First-principles data

compound & symmetry & system & measured & functional & remark & result \\
\hline
SrCaAl$_4$ & F$\bar{4}$3m, No. 216 & - & - & isotropic Eliashberg theory in r2SCAN & - & superconducting temperature by isotropic Eliashberg theory 0.4 K \\
MgIn$_5$S$_8$ & F$\bar{4}$3m, No. 216 & (310) facet & - & r²SCAN & - & work function 4.20 eV \\
olivine Fe$_2$SiSe$_4$ & - & - & - & Boltzmann equation in r2SCAN & without scattering by spins & ratio of the best direction's lattice thermal conductivity to the worst's at 300 K by the Boltzmann equation in r2SCAN 1.81; lattice thermal conductivity in its worst direction at 300 K by the Boltzmann equation in r2SCAN 1.50 W/(m K); mean lattice thermal conductivity at 300 K by the Boltzmann equation in r2SCAN 2.13 W/(m K); mean lattice thermal conductivity in r2SCAN at 300 K in grains of 50 nm 1.5 W/(m K) \\
SrAl$_2$S$_4$ (strontium thioaluminate) & Cccm, No. 66 & - & - & HSE06 with spin-orbit coupling where it matters, at 300 K & - & density-of-states mass of the holes in HSE06 2.94 mₑ \\
Co$_{24}$Pt$_5$ & I$\bar{4}$3m, No. 217 & - & - & PBEsol & - & largest atomic moment 1.76 μB; magnetisation 1.49 T; size of the spin polarisation at Fermi level 72 %; lead of parallel spins over the best other order 169 meV per magnetic atom \\
FeSb$_3$(PO$_4$)$_6$ & R3, No. 146 & (01$\bar{1}$2) facet & - & r2SCAN+U & - & surface energy 1.09 J/m² \\
c-boron phosphide & - & - & formation enthalpy -115.5 kJ/mol (298 K, fluorine combustion calorimetry) & r²SCAN & - & energy of formation -0.48 eV per atom \\
CuAlGeSe$_4$ & I$\bar{4}$, No. 82 & - & - & r2SCANh, of the electrons alone, at long wavelengths & - & birefringence 0.045; refractive index 2.702 \\
Sb$_4$Se$_3$S$_3$ & P2$_1$/m, No. 11 & - & Sb4Se3S3 (alloy, Pnma): band gap 1.33 eV (nanostructure, optical absorption) & HSE06 & - & theoretical least direct gap 1.64 eV; theoretical band gap with spin-orbit coupling 1.48 eV \\
NdCuTe$_2$ & P2$_1$/c, No. 14 & - & - & an independent-particle absorption spectrum (r2SCAN, shifted to HSE06's gap) & 4f levels left out & theoretical height of the onset of absorption above the band gap 0.06 eV; birefringence at 589 nm 0.224; refractive index at 589 nm 3.99 \\
MgAg$_2$In & Fm$\bar{3}$m, No. 225 & - & - & r²SCAN & - & spin polarisation of the current, negative for the minority spin 0.00 %; lowest plasma frequency of any direction 7.84 eV; highest plasma frequency of any direction 7.84 eV; resistivity times mean free path 12.0 10⁻¹⁶ Ω m²; resistivity times mean free path, along the best axis 12.0 10⁻¹⁶ Ω m²; resistivity times mean free path, along the worst axis 12.0 10⁻¹⁶ Ω m² \\
MgZrBi & P4/nmm, No. 129 & - & - & r2SCAN+rVV10, with independent particles & - & film's extinction coefficient k at 193 nm 2.43; film's refractive index n at 193 nm 0.94; thickness for an optical density of 3 at 193 nm 46 nm \\
La6Ge3N2 & I4/mmm & - & - & HSE06 & - & theoretical band gap 0.00 eV \\
natisite-type lithium titanium silicate & - & - & - & HSE06 & - & theoretical band gap 5.25 eV \\
AgZn$_2$InS$_4$ & I$\bar{4}$2m, No. 121 & - & - & r²SCAN & - & theoretical least direct gap 1.52 eV \\
Y$_2$Fe$_2$Si$_2$B & C2/m, No. 12 & - & - & r²SCAN & - & width of the hyperbolic range of photon energy 0.00 eV; chroma C* 3; lightness L* 74.4; redness a* 1; yellowness b* 3; least plasma energy over polarisations 1.31 eV \\
Ta3NbC2 & P3m1 & - & - & r²SCAN & - & energy of formation -0.67 eV per atom \\
Gd$_5$C$_2$Cl$_9$ & P2$_1$/c, No. 14 & - & - & r²SCAN & the magnetic order is undecided & largest atomic moment 6.95 μB; magnetisation 0.19 T; lead of parallel spins over the best other order -4 meV per magnetic atom \\
La$_2$GaAlO$_6$ & R$\bar{3}$, No. 148 & - & - & r²SCAN & - & net moment 0.00 μB per atom \\
CuZn$_2$AlSe$_4$ & I$\bar{4}$2m, No. 121 & - & - & HSE06 & - & net moment 0.00 μB per atom \\
Nb$_4$GaC$_2$ & Cmcm, No. 63 & - & - & phonons alone in r2SCAN, at 300 K & - & mean free path of electrons at 300 K 4.6 nm; phonon-limited resistivity at 300 K 44.76 μΩ cm \\
chalcopyrite cadmium silicon arsenide & I$\bar{4}$2d, No. 122 & - & - & a model fitted to full electron-phonon transport (PBEsol, on bands fitted to HSE06's) & - & best power factor with electrons, as a mean over directions, by a model fitted to full matrix elements 18 μW/(cm K²) \\
Ta$_3$C$_2$ & Immm, No. 71 & (130) facet & - & r²SCAN & - & work function 3.84 eV \\
MgHg2Te3 & Cc & - & - & r2SCAN+rVV10 & - & density-of-states mass of the electrons 0.07 mₑ; density-of-states mass of the holes 1.43 mₑ; electrons' least distance to the next band, among the states near their edge 0.85 eV; electron mass in the lightest direction 0.08 mₑ; electron mass in the heaviest direction 0.08 mₑ; distance from the electrons' edge to the other spin's 0.00 eV \\